Compound  Space group  Case  Theory  Remark  Calculated min. direct gap [eV]  experiment
rhombohedral Na₄BaP₂  R3̄m, No. 166  constrained to the Na₄BaAs₂ lattice  HSE  -  1.362  -
cubic LiLuNiSn  F4̄3m, No. 216  -  OFR2  -  0.970  -
InAsO3  R3m  -  GGA-PBEsol  -  3.028  -
monoclinic Sn₂PtS₄Se₂  C2/m, No. 12  (100) in-plane biaxial strain of +0.5%  r2SCAN50  -  4.001  -
rhombohedral Pb₂Zn₂S₃Se  R3̄m, No. 166  -  r²SCAN  doubtful: the gap is so narrow that the bands may be crossed or inverted  1.190  -
r-BN  -  ε_[112̄0] = +1%, uniaxial  r2SCAN+rVV10  -  5.338  BN (hexagonal (layered), P63/mmc): smallest direct gap 6.42 eV (film, 300 K, photocurrent excitation spectroscopy)
orthorhombic Mg₂ZnO₃  Immm, No. 71  -  DD-RSH-CAM  -  6.830  -
orthorhombic Sr₂Y₂AgAuSe₆  Amm2, No. 38  -  DFT-LDA  -  1.274  -
cubic SrF₂  Fm3̄m, No. 225  sheared by +4.5% between the [001] and [110] axes  HSE  -  9.083  -
orthorhombic CdZn₄Se₄Te  Imm2, No. 44  at 1.5 GPa  HSE  -  1.718  -
monoclinic FrAgCu₂Se₂  C2/m, No. 12  (010) in-plane biaxial strain of -1%  r2SCAN+D3(BJ)  -  1.821  -
hexagonal LaTlSe₂  P6₃/mmc, No. 194  -  SCAN  -  2.613  -
trigonal ZrHf₂SSe₅  P3m1, No. 156  at 1.5 GPa  rSCAN  -  1.152  -
rhombohedral Al₂CO  R3̄m, No. 166  at 6 GPa  B3PW91  -  2.317  -
ScInAl2N4  R-3m  -3.6% biaxial strain in the (0001) plane  DFT-LDA  -  1.907  -
hexagonal LiBaBi  P6₃/mmc, No. 194  constrained to the LiBaSb lattice  GW (G0W0 from HSE06)  -  1.374  -